{"formula": "GdMgPb", "sg": "I4/mmm", "xc": "r2SCAN", "volume [Å³/atom]": 26.9}
{"formula": "rhombohedral Ca₂AsH", "sg": "R3̄m", "xc": "r2SCAN", "magnetic moment [μB/atom]": 0.00}
{"formula": "tetragonal MnCuP", "sg": "P4₂22", "xc": "r2SCAN", "formation energy [eV/atom]": -0.36}
{"formula": "Yb3O4Br", "sg": "Cmcm", "xc": "r²SCAN+rVV10", "volume [Å³/atom]": 14.9}
{"formula": "ilmenite NaNbO₃", "xc": "PBE", "magnetic moment [μB/atom]": 0.00}
{"formula": "monoclinic LiSr₂MnN₄", "sg": "P2₁", "xc": "r2SCAN", "density [g/cm³]": 4.30, "energy above competing phases [meV/atom]": 61, "cohesive energy [eV/atom]": 4.19}
{"formula": "monoclinic N₂S₃O₅", "sg": "Cm", "xc": "r²SCAN+D4", "density [g/cm³]": 2.07, "energy above competing phases [meV/atom]": 242}
{"formula": "orthorhombic DyAuGa", "sg": "Pnma", "xc": "PBE", "formation energy [eV/atom]": -0.82}
{"formula": "WMoF6", "sg": "R-3", "xc": "r²SCAN+U", "density [g/cm³]": 5.75}
{"formula": "permingeatite (Cu₃SbSe₄)", "lab value": "band gap 0.29 eV (roughly, a direct gap, at room temperature, by diffuse reflectance, on a polycrystal)", "xc": "HSE06", "calculated band gap [eV]": 0.00}
{"formula": "monoclinic SiPN₃", "sg": "Cc", "case": "compare: mixture", "xc": "PBE", "band gap in PBE [eV]": 4.12}
{"formula": "orthorhombic RbFe₂S₃", "sg": "Cmcm", "xc": "PBE", "density [g/cm³]": 3.36, "energy above competing phases [meV/atom]": -24, "cohesive energy [eV/atom]": 4.07}
{"formula": "tetragonal BaSrZnWO₆", "sg": "I4̄", "lab value": "BaSrZnWO6 (Fm-3m): band gap 3.5 eV (powder, 295 K, diffuse reflectance)", "xc": "HSE06", "calculated least direct gap [eV]": 4.68, "calculated band gap with spin-orbit coupling [eV]": 4.56, "density [g/cm³]": 7.29, "energy above competing phases [meV/atom]": 15}
{"formula": "tetragonal CaFe₂Se₄", "sg": "P4/nbm", "xc": "r2SCAN", "largest atomic moment [μB]": 3.41, "magnetisation [T]": 0.00, "lead of parallel spins over the best other order [meV per magnetic atom]": -543}
{"formula": "tetragonal KNi₅AlAs₂", "sg": "P4/mmm", "xc": "r2SCAN", "bulk modulus [GPa]": 70}
{"formula": "LiAl2B6", "sg": "P6/mmm", "xc": "PBE", "bulk modulus [GPa]": 147}